Simulation summary

crystal & symmetry & case & method & result & expt. \\
\hline
argutite (GeO2) & - & at 2.5 GPa & GGA-PBE & volume 9.7 Å³ per atom & GeO2 (P42/mnm) at ambient pressure: volume 9.22 Å³/atom (diffraction) \\
TeMoO6 & - & sheet & GGA-PBEsol & mean distance to the nearest neighbour 1.823 Å; height between the outermost atoms 6.384 Å; lattice constant a 3.748 Å; lattice constant b 3.803 Å; mean distance from the Te site to its 5 nearest neighbours 1.936 Å & - \\
ordered BiIn0.5Ga0.5O3 & P-6m2 & - & MACE-MPA-0 (machine-learned potential) & bulk modulus 134 GPa & - \\
pyrochlore Y2Mn2O7 & - & - & vdW-DF-cx & electron effective mass 0.69 electron masses & - \\
InB5P2Sb4 & P3m1 & on the lattice of InB5As2Sb4 & GGA-PBEsol & theoretical band gap 0.00 eV & - \\
CuCo2AlO4 & C2/m & +1.5% biaxial strain in the (001) plane & TPSS & volume 10.3 Å³ per atom & - \\
Hf4CrN5 & I4/m & - & SevenNet-l3i5 (machine-learned potential) & volume 11.4 Å³ per atom & - \\
ordered In0.5Ga0.25Al0.25N & Pc & -1.6% biaxial strain in the (001) plane & GGA-PBEsol & theoretical band gap 0.92 eV & - \\
ordered Ge0.5Si0.5O2 & Cmmm & -2% biaxial strain in the (100) plane & GGA-PBEsol & volume 8.3 Å³ per atom & - \\
MgCuO2 & P-6m2 & +2% biaxial strain in the (0001) plane & PET-OMat-S (machine-learned potential) & volume 11.5 Å³ per atom & - \\
W2MoS6 & - & sheet & rVV10 & ionization energy 5.90 eV & - \\
GeSi3C3Sn & Pmm2 & -3% uniaxial strain along [100] & PET-MAD-S 1.6 (machine-learned potential) & volume 13.3 Å³ per atom & - \\